Computed values

GeSn$_{4}$C (Imm2, no. 44)
functional: PBE
theoretical band gap E$_{g}$: 0.0 eV

Ge$_{2}$SiC (P-4m2, no. 115), +2% biaxial strain in the (100) plane
functional: r²SCAN
volume: 17 Å^3/atom

MnCoAl2 (P4/mmm), +2.4% biaxial strain in the (110) plane
functional: MACE-MPA-0 (machine-learned potential)
volume: 12 Å^3/atom

Mg$_{3}$ZnSe$_{4}$ (Cm, no. 8)
functional: PBE
frequency of the lowest Γ-point optical mode (negative values denote imaginary frequencies): 54.77 cm⁻¹
mean electronic dielectric constant ε$_{∞}$: 5.201
static refractive index n(0) averaged over directions: 2.281

YAuAl (F-43m)
functional: r²SCAN
electronic density of states near the Fermi level (within about 0.2 eV): 1.347 states/eV per atom
⟨v$_{F}$⟩: 2.190 10⁵ m/s

TaMoPt$_{2}$Se$_{8}$ (P-6m2, no. 187), +1.6% uniaxial strain along [1-100]
functional: r²SCAN+rVV10
mean lateral strain ε$_{lat}$: -0.408 %

HfSSe (P3m1, no. 156), +1% uniaxial strain along [11-20]
functional: PET-OMAD-S+D3(BJ) (machine-learned potential)
volume: 22 Å^3/atom

Ba2ZrTiO6 (Pmm2), at 9 GPa
functional: HSE06
theoretical band gap E$_{g}$: 3.8 eV
expt.: Ba2ZrTiO6 (alloy, Pm-3m) at ambient pressure: band gap 3.3 eV (diffuse reflectance)

B$_{3}$N$_{2}$P (Imm2, no. 44)
functional: SevenNet-0 (machine-learned potential)
remark: doubtful: it relaxed to a cell whose proportions differ from the given one's by over 8%
E$_{form}$: -0.5 eV atom⁻¹

RbO$_{4}$I (F-43m, no. 216)
functional: PBEsol
remark: doubtful: it includes the strain energy of another functional's geometry
E$_{form}$: -0.5 eV atom⁻¹

In$_{8}$Te$_{3}$Se$_{3}$S$_{2}$ (P3m1, no. 156), +2.4% uniaxial strain along [1-100]
functional: PBE+D3(BJ)
unit-cell edge length a: 4.179 angstrom
c-axis length: 33.46 angstrom
mass density: 5.336 g/cc
⟨d$_{NN}$⟩: 2.708 angstrom
shortest S nearest-neighbour distance: 2.594 angstrom
d$_{max}$ from S to its first coordination shell: 2.618 angstrom

Au2In6Pb (P-3m1)
functional: SevenNet-0 (machine-learned potential)
G$_{Hill}$: 5.95 GPa
E$_{Hill}$: 16.99 GPa
second-order elastic constant C$_{11}$: 45.68 GPa
second-order elastic constant C$_{12}$: 34.34 GPa
second-order elastic constant C$_{13}$: 37.24 GPa
second-order elastic constant C$_{33}$: 49.73 GPa

Al$_{2}$AsSb (R3m, no. 160)
functional: LDA
frequency of the lowest Γ-point optical mode (negative values denote imaginary frequencies): 58.76 cm⁻¹

Sr$_{2}$ZnMoO$_{6}$ (I4/m, no. 87)
functional: r²SCAN
volume: 12 Å^3/atom
expt.: volume 12.46 Å³/atom (diffraction)

V$_{2}$FeNiS$_{2}$ (Pm, no. 6)
functional: PBE
magnetic moment per atom: 0.2 μB/atom

Rb$_{2}$SnO$_{2}$ (P2$_{1}$2$_{1}$2$_{1}$, no. 19), -1.5% biaxial strain in the (001) plane
functional: PBE
frequency of the lowest Γ-point optical mode (negative values denote imaginary frequencies): 28.91 cm⁻¹

CeAlGe (I41md), +3% uniaxial strain along [100]
functional: PBEsol
magnetic moment per atom: 0.3 μB/atom
expt.: unstrained CeAlGe (I41md): saturation moment per atom 0.2667 μB (in a saturating field, along a, 1.8 K, vibrating-sample magnetometry at 140 kOe)

Bi$_{7}$Sb (R3m, no. 160), +2% uniaxial strain along [0001]
functional: PBE
unit-cell edge length a: 9.081 angstrom
c-axis length: 12.39 angstrom
mass density: 8.924 g/cc
⟨d$_{NN}$⟩: 3.059 angstrom
shortest Bi nearest-neighbour distance: 3.024 angstrom
d$_{max}$ from Bi to its first coordination shell: 3.100 angstrom

Ta2PbS6 (C2/m)
functional: PBE+D3(BJ)
E$_{form}$: -0.9 eV atom⁻¹

GdAg3Br6 (R-3)
functional: PBE+U
volume: 30 Å^3/atom

HfSnO$_{4}$ (Cmmm, no. 65), +0.8% biaxial strain in the (100) plane
functional: PBE0@PBE
theoretical direct gap E$_{g}$,dir: 4.558 eV

CsO$_{3}$Cl (Pnma, no. 62)
functional: r²SCAN
theoretical band gap E$_{g}$: 6.1 eV

GdPtHgCd (F-43m)
functional: SevenNet-l3i5 (machine-learned potential)
bulk modulus: 75 GPa

NaO4I (I41/a), +1.2% uniaxial strain along [110]
functional: LDA
remark: without LO-TO splitting
highest-frequency Γ mode without LO–TO splitting: 824 cm⁻¹
expt.: unstrained NaO4I (I41/a): highest zone-centre phonon 847.3 cm⁻¹ (powder, 293 K, Raman)

Mn$_{2}$AsCl (P4mm, no. 99)
functional: LDA
remark: not the ground state
volume: 16 Å^3/atom

Bi3ScSe3Te3, sheet
functional: PBE
theoretical band gap E$_{g}$: 0.8 eV

grattarolaite (Fe$_{3}$PO$_{7}$) (R3m, no. 160)
functional: PBE
remark: not the ground state
magnetic moment per atom: 1.4 μB/atom

NiAs-type molybdenum mononitride (P6$_{3}$/mmc, no. 194)
functional: PBE+rVV10L
theoretical band gap E$_{g}$: 0.0 eV
expt.: MoN (phase not stated): band gap 0 eV (a metal, no gap)

Nb$_{4}$ZrN$_{5}$ (Immm, no. 71)
functional: PET-MAD-S 1.6 (machine-learned potential)
frequency of the lowest Γ-point optical mode (negative values denote imaginary frequencies): -117.5 cm⁻¹

MgCdZn8O10 (P3m1)
functional: MACE-MPA-0 (machine-learned potential)
G$_{Hill}$: 36.22 GPa
E$_{Hill}$: 98.84 GPa
second-order elastic constant C$_{11}$: 173.0 GPa
second-order elastic constant C$_{12}$: 99.89 GPa
second-order elastic constant C$_{13}$: 88.74 GPa
second-order elastic constant C$_{33}$: 193.9 GPa

SnGeS$_{4}$ (P-3m1, no. 164), on the lattice of SnGeSe4
functional: rVV10
theoretical band gap E$_{g}$: 0.0 eV

Sc$_{3}$LaC (Pm-3m, no. 221)
functional: MACE-MPA-0 (machine-learned potential)
E$_{form}$: -0.1 eV atom⁻¹